DFT results

Crystal, Symmetry, Theory, Remark, net magnetization [Bohr magnetons per atom], observed
Cs3YBr6, P21/c, r²SCAN+rVV10, -, 0.00, -
Fe₂KF₇, Immm, DFT-PBE, -, 0.00, -
double perovskite MnNiLu₂O₆, -, PBE+U, -, 0.50, "saturation moment per atom 0.52 μB (2.5 K, magnetometry)"
CoLi₂Ge₃, P6₃/mmc, DFT (r2SCAN), -, 0.00, -
YSiF₇, P2₁, DFT (r2SCAN), -, 0.00, -
AgCrTiS4, P2/m, DFT (r2SCAN), -, 0.00, -
ordered K₀.₅Na₀.₅Si₄, P2₁/c, r²SCAN+rVV10, -, 0.00, -
CsCuCl₃O₄, Cmcm, DFT (r2SCAN), -, 0.00, -
Mo₃S₄, Amm2, DFT (r2SCAN), -, 0.00, -
YAsS, P2₁/m, DFT (r2SCAN), -, 0.00, -
MnNaN₂, I-42d, DFT (r2SCAN), -, 0.00, -
GaIn₄Ni₃, R-3m, DFT (r2SCAN), -, 0.00, -
Mn₃ReH₂, P-3m1, DFT-PBE, -, 0.00, -
Ti₁₀MgH₈, Immm, DFT-PBE, -, 0.00, -
In₂RhLi₃, Cmmm, DFT (r2SCAN), -, 0.00, -
SnZr₂SrS₆, Pmn2₁, DFT (r2SCAN), -, 0.00, -
VLi₂Cl₄, Imma, DFT-PBE, -, 0.00, -
α-Bi₂Pd, -, DFT-PBE, -, 0.00, -
AlCo₄Fe₃, Im-3m, DFT-PBE, -, 1.77, -
IrFeMn₄, Cmmm, DFT (r2SCAN), -, 0.00, -
NiZrSc, Fmmm, DFT (r2SCAN), -, 0.00, -
Ni₃MgLi₂O₆, C2/m, DFT (r2SCAN), -, 0.00, -
ScLiS₂, Cm, DFT (r2SCAN), -, 0.00, -
Mn₂NaF₆, Pc, r²SCAN+U, the magnetic order is undecided, 1.00, -
K4Cu4S5, Cmmm, DFT (r2SCAN), -, 0.00, -
chursinite (Hg₃AsO₄), -, r²SCAN+rVV10, -, 0.00, -
GdHfN2, R-3m, DFT (r2SCAN), -, 0.00, -
Rb3TaS4, I-43m, HSEsol, -, 0.00, -
OsNCl₄, Cmc2₁, DFT (r2SCAN), -, 0.00, -
Zr₂ScBr₂Cl₅, C2, r²SCAN+rVV10, -, 0.00, -
W₉O₂₄Cl₅, P2, DFT (r2SCAN), -, 0.00, -
Zr₂CsSe₆, Immm, r²SCAN+rVV10, -, 0.00, -